DFT results

Calculations on VMnSb [P4/nmm, No. 129] with r2SCAN yield a computed band gap of 0.0 eV.
Calculations on half-Heusler LaPdBi with r2SCAN+rVV10 yield a computed band gap of 0.4 eV. In the lab, it shows a band gap of 0.05 eV (polycrystal, thermal activation of resistivity above room temperature).
Calculations on K2Ni3F9 [Cmmm, No. 65] with r2SCAN+U yield a computed band gap of 0.0 eV.
Calculations on CeCuSi2 [Cmcm, No. 63] with HSE06 yield a computed band gap of 0.0 eV.
Calculations on alpha-cristobalite gallium phosphate with r2SCAN yield a computed band gap of 5.4 eV. In experiments on GaPO4 (P3121), the band gap is 7.1 eV.
With r2SCAN, we obtain for Li3Co2Ga4 [P-3m1, No. 164] a computed band gap of 0.0 eV.
Calculations on RaZrS3 [Pm-3m, No. 221] with HSE06 yield a computed band gap of 1.3 eV.
Calculations on CaAgBr3 [P-3m1, No. 164] with DD-r2SCANH with spin-orbit coupling yield a computed band gap of 4.2 eV.